Q: What does r²SCAN+U give for FeVMoO7 (space group Pmn21)?
A: The largest local moment is 3.98 μB, the net magnetization is 0.00 T and the energy of the lowest non-ferromagnetic order relative to the ferromagnetic state is -6 meV per magnetic atom.
When FeVMoO7 (P-1) is measured, the ordered moment is 4 μB (for Fe, at 4 K, by neutron diffraction).

Q: What does r²SCAN give for Rb2NaAgF6 (space group Fm-3m)?
A: The heat of formation is -2.37 eV per atom.

Q: What does the learned potential PET-OMATPES, at its own relaxed structure and not DFT's give for Ba3Fe4CrO12 (space group C2)?
A: The volume after relaxation with a machine learning potential is 16.27 Å³/atom, the E_f (MLIP energies, MLIP-relaxed geometries) is -2.194 eV per atom and the MLIP energy above competing phases (MLIP-relaxed structures) is 4 meV atom⁻¹.

Task: estimate the HSE result for SrBi2O4 (space group R-3m).
Answer: computed band-gap energy 3.28 eV

Task: estimate the r²SCAN+U result for CoGeWO6 (space group P42nm).
Answer: smaller of the donor d-orbital contribution to the VBM and the acceptor d-orbital contribution to the CBM 57 %

Q: What does GGA-PBE give for Pt5B4 (space group Cmcm)?
A: The magnetic moment per atom is 0.00 μB/atom.

Task: estimate the r²SCAN result for KAlO2 (space group I-42d).
Answer: cell volume per atom 14.3 Å³/atom
When KAlO2 (Pbca) is measured, the volume is 14.35 Å³/atom (300 K, diffraction).

Task: estimate the GGA-PBE result for Th2SbN2 (space group Cmce).
Answer: cell volume per atom 23.3 Å³/atom
As measured, Th2SbN2 (I4/mmm) has a volume of 22.25 Å³/atom (diffraction).

Q: What does HSE give for LiNbO3-type FeInO3?
A: The cell volume per atom is 11.3 Å³/atom.
When FeInO3 (P63/mmc) is measured, the volume is 11.67 Å³/atom (296 K, diffraction).

Task: estimate the r²SCAN+rVV10 result for Sr3P2S8 (space group R-3m).
Answer: magnetic moment per atom 0.00 μB/atom

Task: estimate the r²SCAN+U result for TlVCl3 (space group P63/mmc).
Answer: computed direct gap E_g^dir 2.82 eV

Q: What does HSE give for strontium selenite (SrSeO3) (space group P21/m)?
A: The computed direct gap E_g^dir is 5.11 eV.